DFT results

DFT (PBEsol) predicts that Au₅SiP (#123) (remark: without LO-TO splitting) has a highest phonon wavenumber at q = 0 (without LO–TO splitting) of 219 cm-1. PBEsol+D3 predicts that PNO₂F₆ (#65) (1.5 GPa) (remark: doubtful: it relaxed to a cell whose proportions differ from the given one's by over 8%; without LO-TO splitting) has a highest phonon wavenumber at q = 0 (without LO–TO splitting) of 2370 cm-1. r2SCAN meta-GGA predicts that HfSnGe₂O₈ (#8) (remark: without LO-TO splitting) has a highest phonon wavenumber at q = 0 (without LO–TO splitting) of 815 cm-1. DFT (PBEsol) gives Zr₂TiGeO₈ (#21) (remark: without LO-TO splitting) a highest phonon wavenumber at q = 0 (without LO–TO splitting) of 824 cm-1. In experiments on unstrained SnS2 (P-3m1), the highest zone-centre phonon is 339 cm⁻¹ (single crystal, room-temperature far-infrared reflectivity). HSE06+D3 gives 4H-SnS₂ (+5.4% [0001]/[11̄00] shear strain) (remark: without LO-TO splitting) a highest phonon wavenumber at q = 0 (without LO–TO splitting) of 372 cm-1. DFT (PBEsol) predicts that V₂ZnCu (#99) (remark: without LO-TO splitting) has a highest phonon wavenumber at q = 0 (without LO–TO splitting) of 299 cm-1. PET-OMat-S (machine-learned potential) predicts that Hf₂Nb₂Zn (#139) (remark: without LO-TO splitting) has a highest phonon wavenumber at q = 0 (without LO–TO splitting) of 217 cm-1. SevenNet-l3i5 (machine-learned potential) predicts that Cs₂K₂OCl₂ (#139) (remark: without LO-TO splitting) has a highest phonon wavenumber at q = 0 (without LO–TO splitting) of 263 cm-1. HSE06 hybrid DFT gives ordered Al₀.₄In₀.₂Ga₀.₄As (#8) (biaxially strained by -1.2% in the (010) plane) (remark: without LO-TO splitting) a highest phonon wavenumber at q = 0 (without LO–TO splitting) of 372 cm-1. HSE06 hybrid DFT gives MnGeN2 (P63/mmc) (on the lattice of CoGeN2) (remark: doubtful; without LO-TO splitting) a highest phonon wavenumber at q = 0 (without LO–TO splitting) of 908 cm-1. HSE06 hybrid DFT predicts that Hf₂SnSb₃ (#115) (biaxially strained by +0.75% in the (100) plane) (remark: without LO-TO splitting) has a highest phonon wavenumber at q = 0 (without LO–TO splitting) of 197 cm-1. vdW-DF2 gives TlAlO₂ (#194) (remark: without LO-TO splitting) a highest phonon wavenumber at q = 0 (without LO–TO splitting) of 561 cm-1. DFT-LDA predicts that BiSe₂ (#72) (remark: without LO-TO splitting) has a highest phonon wavenumber at q = 0 (without LO–TO splitting) of 160 cm-1. AM05 gives C15 TiCo2 (Fd-3m) (remark: without LO-TO splitting) a highest phonon wavenumber at q = 0 (without LO–TO splitting) of 396 cm-1. DFT-LDA gives CsAgS (P63/mmc) (remark: without LO-TO splitting) a highest phonon wavenumber at q = 0 (without LO–TO splitting) of 224 cm-1. DFT (PBEsol) predicts that Zr6WPt (I4/mmm) (at 4.5 GPa) (remark: without LO-TO splitting) has a highest phonon wavenumber at q = 0 (without LO–TO splitting) of 209 cm-1.